DFT results

Nb2ScC2N (I4/mmm) / DFT (r2SCAN) / calculated electronic band gap: 0.00 eV
AgCa2O3 (P-1) / DFT (r2SCAN) / shear modulus μ: 53 GPa / E-modulus: 136 GPa
Cu2AgAsSe4 (I-42m) / HSE06+D3 / calculated minimum direct band gap: 0.69 eV / calculated Eg^SOC: 0.64 eV / density: 5.95 g/cm³ / energy relative to the most stable decomposition products: 6 meV per atom
Rb2Si2O5 (C2/c), temperature: 300 / hybrid DFT (HSE06) / lattice thermal conductivity (LTC) along the highest-LTC direction, HSE06-BTE, 300 K: 0.54 W m⁻¹ K⁻¹ / directionally averaged lattice thermal conductivity κL of the isotopically pure crystal at 300 K from the HSE06 phonon BTE: 0.49 W m⁻¹ K⁻¹ / proportion of heat-carrying phonon scattering due to 4-phonon interactions at 300 K (Peierls-Boltzmann equation, HSE06 hybrid functional): 26.5 % / thermal-conductivity-weighted median phonon mean free path at 300 K from HSE06 BTE calculations: 1.7 nm / aa component of the lattice thermal conductivity tensor at 300 K (phonon Boltzmann equation, DFT-HSE06): 0.51 W m⁻¹ K⁻¹ / κL along b at 300 K (BTE, HSE06): 0.49 W m⁻¹ K⁻¹
Al2HfO5 (P21/c) / DFT (r2SCAN) / atomic volume: 11.2 Å3/atom
Y4BiSe3 (Pm-3m) / r²SCAN+rVV10 / hyperbolic window width ΔE: 0.00 eV / chroma: 14 / lightness in CIE L*a*b* colour space: 46 / colour coordinate a*: 11 / b* component in CIE L*a*b* color space: -9 / smallest eigenvalue of the plasma frequency tensor: 4.99 eV
Pb2Ge3Te5 (R3m) / r²SCAN+rVV10 / density: 7.07 g/cm³ / energy relative to the most stable decomposition products: 46 meV per atom / E_coh per atom: 3.26 eV/atom
GaInIr2W2 (P-4m2), temperature: 300 / Boltzmann equation in PET-MAD, on a structure that the potential relaxed and DFT didn't / proportion of lattice thermal conductivity due to interband phonon tunnelling at 300 K (Boltzmann transport, machine-learned interatomic potential): 0.94 % / Γ_4ph/Γ_total of heat-carrying modes (300 K, BTE, ML potential): 3.9 % / phonon mean-free-path at a normalised accumulated thermal conductivity of 0.5 at 300 K (Peierls–Boltzmann equation, ML interatomic potential): 50.4 nm / a-axis lattice thermal conductivity at 300 K (BTE, machine-learned potential): 9.26 W m⁻¹ K⁻¹ / κ_lat along the b axis at 300 K from the phonon Boltzmann equation with a machine-learned potential: 9.26 W m⁻¹ K⁻¹ / lattice contribution to the c-axis thermal conductivity at 300 K from Boltzmann transport theory with a machine learning potential (MLP): 8.28 W m⁻¹ K⁻¹
BaPTe3 (P21/c) / DFT (r2SCAN) / density: 5.06 g/cm³ / energy relative to the most stable decomposition products: 2 meV per atom / E_coh per atom: 3.31 eV/atom
SF7B (Cmc21) / HSE06+D3 / calculated electronic band gap: 7.78 eV
InAsSe3 (P3m1) / r²SCAN+rVV10 / ΔEf: -0.38 eV/atom
TiV2O6 (Cm) / r²SCAN+U / maximum local magnetic moment: 0.78 μB / saturation magnetization: 0.00 T / min(E_non-FM) − EFM: -1 meV per magnetic atom
Bi4As3Se (Pm) / the bands' velocities (r²SCAN, with PBEsol's spin-orbit correction) / Drude plasma energy at the r2SCAN level, with any correction for the spin-orbit interaction: 3.59 eV
Pt2GeP2S (P21), temperature: 300 / Boltzmann equation in PET-MAD, on a structure that the potential relaxed and DFT didn't / MLIP-BTE ⟨κ_lat⟩ at 300 K: 30.54 W m⁻¹ K⁻¹ / lattice thermal conductivity (LTC) along the highest-LTC direction, MLFF-based BTE, 300 K: 31.49 W m⁻¹ K⁻¹ / κL along the lowest-κ direction at 300 K (MLIP, BTE): 29.84 W m⁻¹ K⁻¹ / lattice thermal conductivity anisotropy ratio κ_max/κ_min at 300 K (BTE, machine-learned potential): 1.06 / direction-averaged LTC in the isotopically pure limit at 300 K (MLP-based phonon BTE): 31.58 W m⁻¹ K⁻¹ / mean ratio of phonon linewidth to phonon frequency at 300 K from the Boltzmann equation with MLIP force constants: 0.29 %
GaLaCs2Te4 (C2/m) / hybrid DFT (HSE06) / calculated electronic band gap: 1.81 eV
ScAs (P-6m2) / r²SCAN's bands fitted to HSE06's (with spin-orbit coupling) / band gap Eg used in the calculation (HSE06 including spin–orbit interaction, overlap counted as negative): -0.15 eV
YTa2NbO6 (Cm) / DFT (r2SCAN) / atomic volume: 12.8 Å3/atom
Al2Os (Fddd) / HSEsol / calculated minimum direct band gap: 1.55 eV / density: 9.97 g/cm³
Sn2Rb2O3 (R-3m) / r²SCAN+rVV10 / ΔEf: -1.62 eV/atom
AlBeAsTe (R3m) / DFT (r2SCAN) / bulk modulus K: 67 GPa
Zr6MgS8 (Fm-3m) / DFT (r2SCAN) / density: 4.88 g/cm³ / energy relative to the most stable decomposition products: 204 meV per atom / E_coh per atom: 5.58 eV/atom / Fermi-level density of states: 0.59 per eV per atom
Al4IrMn (Pmmm), no spin / DFT (r2SCAN) / atomic volume: 13.4 Å3/atom
ordered Mg0.75Zn0.25Po (P-43m) / hybrid DFT (HSE06) / calculated electronic band gap: 1.46 eV
SrGe3Si4 (P-3m1) / r²SCAN, with independent particles / 365 nm k value of the film: 2.51 / film refractive index at 365 nm: 4.15
Ga2Cd5Sb2S5 (Imm2) / r²SCAN+rVV10 / bulk modulus K: 58 GPa
MgP4 (P21/c) / r²SCAN+rVV10 / magnetic moment per atom: 0.00 μB per atom
Mg2NaKH2F4 (Immm), (010) face / r²SCAN+rVV10 / surface formation energy: 0.63 J/m²
rhombohedral perovskite AlLaO3 / hybrid DFT (HSE06) / atomic volume: 10.8 Å3/atom; vs expt.: volume 11.05 Å³/atom (diffraction)
In6BeAs4Se4 (F-43m) / r²SCAN+rVV10 / density: 5.42 g/cm³ / energy relative to the most stable decomposition products: 16 meV per atom / E_coh per atom: 3.38 eV/atom
Rb6PdGe4Cl24 (C2/m) / the Bethe-Salpeter equation (on r²SCAN's bands) / BSE-calculated electron–hole binding energy of the lowest-lying spin-singlet exciton: 2.399 eV / exciton singlet–triplet splitting: 550.8 meV / energy of the first non-dark singlet exciton relative to the lowest singlet: 1976 meV
BePd2B (Amm2) / DFT (PBEsol) / calculated electronic band gap: 0.00 eV
Tl2GeS4 (P21/c) / r²SCAN+rVV10 / ΔEf: -0.42 eV/atom